DFT results

tetragonal CaCoNiGe₂ [I4̄m2], (100) slab, 7.9 Å thin film by PBEsol+DMFT → largest long-lived d-shell local moment in the paramagnetic state 0.565 μB, largest instantaneous d-shell magnetic moment 1.442 μB, m*/m_band 1.558
monoclinic Ag₂AsS₃ [Cm] by PBEsol → average DOS within approximately ±0.4 eV of the Fermi level 0.394 states/eV per atom
tetragonal Ca₅Pd₄Au [P4/mmm], neutral Ca on the Pd site (Ca_Pd) (next to 8 Ca and 6 Pd), supercell of 40 atoms by r2SCAN → average DOS within approximately ±0.4 eV of the Fermi level 0.383 states/eV per atom
monoclinic AgTl₃Te₂ [P2₁/c], (010) slab, 11.1 Å thin film by HSE06 (remark: doubtful: differences from other cells or methods may come from unequal k-meshes, smearings or other settings) → theoretical bandgap 1.30 eV
wurtzite CdTe [P63mc] by PBEsol → volume per atom 34.2 Å³ per atom; vs experimental value: CdTe (F-43m): volume 34.01 Å³/atom (diffraction)
tetragonal MoGeSi [P4/mmm] by WC → average DOS within approximately ±0.4 eV of the Fermi level 0.190 states/eV per atom
cubic Hf₃N₄ [I4̄3d], Pd-on-Hf substitution (Pd_Hf), 1 out of 12 by r2SCAN → substitution energy 8.22 eV
tetragonal Nb₄Co₅Sb₅ [I4̄], Zr-on-Nb substitution (Zr_Nb), 1 out of 8 by MS0 → theoretical largest gap near EF 1.107 eV, theoretical HOMO-LUMO gap 0.000 eV
orthorhombic Mg₄La₂PtAg [Amm2], (010) slab, 4.4 Å thin film by PBEsol → electron work function 3.18 eV
Li8IrO6 [R-3], P substituting for O, 16.7% P by HISS → average DOS within approximately ±0.4 eV of the Fermi level 0.000 states/eV per atom, cell spin magnetic moment 2 μB, largest single-site spin moment (m_max) 0.637 μB
tetragonal BaCaZn [P4/mmm], (110) slab, 10.9 Å thin film by LDA → theoretical bandgap 0.00 eV
monoclinic Mg₂AgInS₄ [Cm], (010) slab, 4.1 Å thin film by r2SCAN → surface energy σ 0.46 J m⁻²